Calculated properties

| Compound | Space group | Case | experimental value | Theory | Remark | Result |
|---|---|---|---|---|---|---|
| orthorhombic TiSi | Cmmm | - | - | DFT-LDA | - | DOS near E_F (about ±0.4 eV) 0.620 states/eV per atom |
| Pd2CdHg3Al2 | Pm | - | - | r2SCAN meta-GGA | - | theoretical E_gap 0.0 eV |
| tetragonal GeO2(100) | - | slab thickness = 9.0 Å | - | SevenNet-l3i5 (machine-learned potential) | - | specific surface energy 0.8 J m-2 |
| monoclinic Ga4AlAs3PSb | Cm | - | - | DFT (PBEsol) | - | electron band mass 0.05 m_e |
| trigonal Sr3HfTi2O9 | P-3m1 | - | - | SevenNet-l3i5 (machine-learned potential) | - | compression modulus 163 GPa |
| orthorhombic TiMo3N2 | Imm2 | - | - | r2SCAN meta-GGA | - | formation energy per atom -0.7 eV/atom |
| orthorhombic TiZr2NbO8 | Pmmm | - | - | MACE-MPA-0 (machine-learned potential) | - | V/N 12 A^3/atom |
| monoclinic CoFe(010) | P2_1/m | slab thickness = 16.0 Å | - | DFT (PBEsol) | - | DOS near E_F (about ±0.2 eV) 0.921 states/eV per atom; spin polarisation of the electronic states near the Fermi level -67.98 %; max. atomic spin moment m_s 2.858 μ_B |
| trigonal MgCdS2(11-20) | P3m1 | slab thickness = 4.1 Å | - | HSE06 hybrid DFT | - | E_vac − E_CBM 3.2 eV |
| B31 NiSi(110) | - | slab thickness = 7.0 Å | - | DFT (PBEsol) | - | specific surface energy 2.3 J m-2 |
| YIn3 | - | (111) surface slab, roughly 10 angstroms thick | - | DFT (PBEsol) | - | work function φ 4.1 eV |
| trigonal HfWVC3(11-20) | P3m1 | slab thickness = 6.3 Å | - | DFT (PBEsol) | - | DOS near E_F (about ±0.2 eV) 0.558 states/eV per atom |
| InAlTe2 | - | 2D sheet | - | PET-OMat-S+D3(BJ) (machine-learned potential) | - | average two-dimensional elastic modulus E_2D 47.32 N/m |
| monoclinic GaAl3PSb3 | Pm | - | - | GW (G₀W₀@PBE) | - | theoretical E_gap 1.0 eV |
| orthorhombic BaCa3Zn2N4 | Amm2 | carbon atom occupying a nitrogen lattice site (site 2 of 4), site fraction 1/12 | - | PW91 | doubtful: the moment doesn't fit the electron count, so bands are partly filled on this k-mesh | total spin magnetic moment of the cell 0.821 μ_B; max. atomic spin moment m_s 0.228 μ_B |
| LiYCu4 | F-43m | Fe substituting for Cu, 1 in 16 | - | DFT (PBEsol) | - | ΔE_sub 0.8 eV |
| AlN(10-10) | - | slab thickness = 8.1 Å | AlN (wurtzite, P63mc): electron affinity 1.9 eV (298 K) | DFT (PBE) | - | E_vac − E_CBM 3.0 eV |
| In2AsSb | Pmn21 | - | - | PBE+D2 | doubtful: it includes the strain energy of another functional's geometry | formation energy per atom 0.1 eV/atom |
| trigonal AlSb | P3m1 | silicon atom occupying an aluminum lattice site, site fraction 1/18 | - | PET-OMat-S (machine-learned potential) | - | ΔE_sub 1.1 eV |
| monoclinic Ni2Cu3(001) | C2/m | slab thickness = 3.9 Å | - | r2SCAN meta-GGA | - | specific surface energy 2.6 J m-2 |
| Co | Fm-3m | - | Debye temperature 410 K (cubic); Co (P63/mmc): longitudinal speed of sound 5.88 km/s (293 K), transverse speed of sound 3.04 km/s (polycrystal) | EAM (force field) | - | polycrystalline P-wave velocity 5.977 km/s; v_t (polycrystal) 3.116 km/s; Debye temperature (elastic) 462.3 K |
| α-SnS | Pnma | (110) surface, 5.7 Å film | - | DFT-LDA | doubtful: it includes the strain energy of another functional's geometry | specific surface energy 0.6 J m-2 |
| Sb2Se3 | - | neutral missing antimony atom (3-fold site) in a sheet, 30 atoms/cell | - | DFT (PBE) | - | separation of the outermost nuclei along the surface normal 5.927 angstrom; average outward displacement of the defect's nearest neighbors 0.188 angstrom; maximum host-atom displacement 0.298 angstrom |
| orthorhombic PdNi(100) | Pmmn | slab thickness = 5.4 Å | - | PET-OMat-S (machine-learned potential) | - | specific surface energy 1.8 J m-2 |
| tetragonal LaPt2Si2 | P4/nmm | - | - | DFT (PBE) | - | DOS near E_F (about ±0.4 eV) 0.499 states/eV per atom |
| rhombohedral HgCdSTe(11-20) | R3m | slab thickness = 4.4 Å | - | DFT (PBE) | - | theoretical E_gap 1.7 eV |
| hexagonal W3Mo2N5 | P-6m2 | neutral missing tungsten atom (site 2 of 2), 40 atoms/cell | - | DFT (PBE) | - | DOS near E_F (about ±0.4 eV) 0.462 states/eV per atom |
| Zn3Pb2SiCl18 | - | 2D sheet | - | HSE06@PBE | - | ionization potential 8.7 eV |
| tetragonal YRu2Si2 | I4/mmm | - | a = 4.158, c = 9.546 Å (ThCr2Si2-type body-centered tetragonal, quoted experimental structure) | r2SCAN meta-GGA | - | a-axis length 4.166 angstrom; unit cell dimension c 9.537 angstrom |
| orthorhombic NaNb2O5 | Cmmm | - | - | r2SCAN meta-GGA | - | DOS near E_F (about ±0.4 eV) 0.185 states/eV per atom |
| triclinic InGaAl2Sb4 | P1 | - | - | DFT (PBEsol) | - | a-axis length 4.408 angstrom; unit cell dimension b 7.631 angstrom; unit cell dimension c 7.652 angstrom |
| tetragonal BeZnSe2(110) | I-42d | slab thickness = 3.9 Å | - | DFT (PBE) | - | ionization potential 6.1 eV |